Computed values

We ran HSE06+D3 on Sn2IF3 (space group Pmmn, orthorhombic) and found that its calculated least direct gap is 3.38 eV, its density is 5.23 g/cm³ and its energy above competing phases is 32 meV/atom.
When Ag2MnIn (space group Fm-3m, cubic) is calculated with DFT (r2SCAN), the largest atomic moment is 4.28 μB, the magnetisation is 0.69 T, the size of the spin polarisation at Fermi level is 27 % and the lead of parallel spins over the best other order is 14 meV per magnetic atom.
When V3Co5Ni4 (space group C2/m, monoclinic) is calculated with DFT (r2SCAN), the formation energy is -0.12 eV/atom.
We ran DFT-PBE on MgB4 (space group Pnma, orthorhombic) and found that its density is 2.51 g/cm³, its energy above competing phases is -9 meV/atom and its cohesive energy is 5.44 eV/atom. As measured, it has a density of 2.495 g/cm³ (pycnometry).
We ran hybrid DFT (HSE06) on LaLuO3 (space group Pnma, orthorhombic) and found that its calculated least direct gap is 6.37 eV. As measured, it has an optical gap of 5.6 eV (at an unstated temperature, on a single crystal).
We ran DFT (r2SCAN) on Rb3Cu3As2 (space group R-3m) and found that its electronic permittivity by r2SCAN is 6.23.
We ran hybrid DFT (HSE06) on Cs2LiYBr6 (space group Fm-3m) and found that its calculated least direct gap is 5.28 eV. Experiment gives Cs2LiYBr6 (Fm-3m) a band gap of 5.7 eV.
When ScCoSn (space group Cm, monoclinic) is calculated with DFT (r2SCAN), the volume is 19.2 Å³/atom.
When Lu2HfN3Cl (space group P-6m2, hexagonal) is calculated with r²SCAN+rVV10, the formation energy is -2.15 eV/atom.
When SrAgO2 (space group Cmcm, orthorhombic) is calculated with DFT (r2SCAN), the calculated least direct gap is 0.20 eV.
We ran hybrid DFT (HSE06) on vacancy-ordered double perovskite Cs2SnCl6 and found that its calculated band gap is 4.04 eV. As measured, it has an optical gap of 4.39 eV (powder, UV-vis absorption edge).
We ran r²SCAN+U on LiAgFeF6 (space group C2, monoclinic) and found that its density is 4.06 g/cm³.
When YNiO3 (space group Pnma) is calculated with DFT-PBE, the calculated band gap is 0.07 eV.
When OsPS (space group P21/c) is calculated with r²SCAN+rVV10, the formation energy is -0.65 eV/atom.
When Li2AuBi (space group F-43m) is calculated with r²SCAN+rVV10, the formation energy is -0.45 eV/atom.
When K2Fe3CuAs4 (space group C222, orthorhombic) is calculated with r²SCAN+rVV10, the largest atomic moment is 2.92 μB, the magnetisation is 0.00 T, the size of the spin polarisation at Fermi level is 0.0 % and the lead of parallel spins over the best other order is -281 meV per magnetic atom.
When CuC6N2H8Cl (space group C2/c, monoclinic) is calculated with r²SCAN+rVV10, the volume is 9.9 Å³/atom. In the lab, CuC6N2H8Cl (C2/c) shows a volume of 10.47 Å³/atom (200 K, diffraction).
We ran G0W0 from r²SCAN on LuOCl (space group Pmmn, orthorhombic) and found that its least direct gap by G0W0 from r2SCAN is 7.61 eV and its excess of the least direct gap over the band gap by G0W0 from r2SCAN is 0.31 eV.
We ran DFT (r2SCAN) on CsFeTiO4 (space group Cc, monoclinic) and found that its magnetic moment is 0.00 μB/atom.
When BiAl4Se5 (space group P1, triclinic) is calculated with r²SCAN+rVV10, the density is 4.60 g/cm³ and the cohesive energy is 3.88 eV/atom.
We ran DFT (r2SCAN) on Re2OsAl4Si2 (space group P4/mmm, tetragonal) and found that its formation energy is -0.54 eV/atom.
When GdFeC2 (space group Amm2, orthorhombic) is calculated with PBEsol+DMFT at 600 K with a fixed double counting, the magnetic ions' share of the states at the poorer edge of the gap by DMFT, taken as 0 if there is no gap or a wide band sets it is 0.0 %.
We ran r²SCAN+U on MoSi2O5(AsO4) (space group P21/c) and found that its calculated least direct gap is 2.82 eV.
We ran hybrid DFT (HSE06) on SrAl2C2 (space group P-3m1, trigonal) and found that its formation energy is -0.15 eV/atom.